First-principles data

* Cs2NbF6 (P-3m1), neutral cesium vacancy (V_Cs), 27-atom supercell: PBE (remark: doubtful) electronic density of states near the Fermi level (within about 0.4 eV) 0.461 states/eV per atom
* wurtzite BP (P63mc), (10-10) surface, 8.3 Å film: PBEsol surface energy 1.66 J/m^2
* (11-20)-oriented MgZrN2 surface (R-3m), 9.7 Å thick: r²SCAN+rVV10 ionization energy 4.09 eV
* ordered Na0.5Li0.5BiO3 (R32): SevenNet-l3i5+D3(BJ) (machine-learned potential) cell volume per atom 13.0 Å^3/atom
* (001)-oriented rock salt TiN surface, 12.7 Å thick: PBEsol (remark: doubtful: it includes the strain energy of another functional's geometry) surface energy 1.51 J/m^2
* YNi2B2C (I4/mmm), (100) surface, 3.5 Å film: PBEsol surface energy 2.38 J/m^2
* (11-20)-oriented ordered Mg0.25Cd0.5Zn0.25S surface (P3m1), 6.0 Å thick: revPBE+D3(BJ) EA 3.51 eV
* ordered Sc0.25Ga0.25Al0.5N (Pm): r²SCAN lattice parameter a 5.151 Å, b-axis lattice constant 3.220 Å, c-axis lattice parameter 5.597 Å, crystallographic density Dx 4.019 g/cm^3, average distance from each atom to its closest neighbor 1.916 Å, angle β between the conventional lattice vectors a and c 90.18 deg
* (11-20)-oriented AlIr surface (R-3m), 5.6 Å thick: LDA surface energy 2.45 J/m^2
* SrAl4 (I4/mmm), Zn substituting for Al (4-fold site), 1 in 20: WC (remark: doubtful: it includes the strain energy of another functional's geometry) energy of substitution -0.09 eV
* ordered Ge0.375Si0.625 (Amm2), neutral silicon vacancy (V_Si) (next to 4 Si), biaxial ε∥ = +4.5% on (001), 32 atoms/cell: PBEsol (remark: doubtful) total magnetic moment per cell 0.213 μ_B, highest spin magnetic moment among all atomic sites 0.023 μ_B
* ordered In0.8Ga0.2Sb0.2As0.8 (Imm2): rSCAN (remark: doubtful: it includes the strain energy of another functional's geometry) heat of formation -0.35 eV atom⁻¹
* (101)-oriented ordered Mg2Si0.5Ge0.5 surface (P4/mmm), 7.2 Å thick: r²SCAN surface energy 0.66 J/m^2
* (010)-oriented YF3 surface (Pnma), 10.4 Å thick: PBE0@PBE computed band gap 10.24 eV
* RbSnCl3 (P21/m): PBEsol crystallographic density Dx 3.214 g/cm^3, average distance from each atom to its closest neighbor 2.689 Å, lattice parameter a 5.714 Å, b-axis lattice constant 7.204 Å, c-axis lattice parameter 8.143 Å, angle β between the conventional lattice vectors a and c 106.8 deg
* A15 V3Ge (Pm-3n), neutral Ge vacancy, 32-atom cell, V-rich: PET-MAD-S 1.6 (machine-learned potential) ΔEf 2.92 eV
* Sb2S3 (P-3m1), two-dimensional crystal, number of layers: 1: PBE+D3(BJ) computed smallest direct gap 1.020 eV; vs experiment: bulk Sb2S3 (Pnma): smallest direct gap = 1.72 eV (single crystal, direct, optical absorption)
* ordered Ga0.5Al0.5P (R3m), neutral gallium vacancy (V_Ga), 28-atom supercell, elemental reference states: PET-OMat-S+D3(BJ) (machine-learned potential) ΔEf 3.10 eV
* CdPtF6 (R-3), gallium atom occupying a cadmium lattice site (Ga_Cd), 1/4 substitution: PET-OMat-S (machine-learned potential) energy of substitution -0.38 eV
* BaNbS3 (P63/mmc): r²SCAN lattice parameter a 6.925 Å, c-axis lattice parameter 5.714 Å
* ordered InP0.6Sb0.4 (I-4m2): PET-OMAD-S (machine-learned potential) (remark: without LO-TO splitting) highest-frequency Γ mode without LO–TO splitting 295 cm-1
* tetragonal SrTiO3 (I4/mcm), neutral Ti vacancy, 30-atom cell: PBE (remark: doubtful: the moment doesn't fit the electron count, so bands are partly filled on this k-mesh) computed largest gap near EF 1.675 eV, computed HOMO-LUMO gap 0.000 eV; vs experiment: SrTiO3 (perovskite, I4/mcm): band gap = 3.25 eV (single crystal, 8 K, time-gated photoluminescence)
* MoGeSi (Cmcm), W substituting for Mo, 12.5% W: PBEsol electronic density of states near the Fermi level (within about 0.4 eV) 0.194 states/eV per atom
* ordered MnGa0.5Al0.5 (Pmmm): PBEsol magnetization M 1.21 Bohr magnetons per atom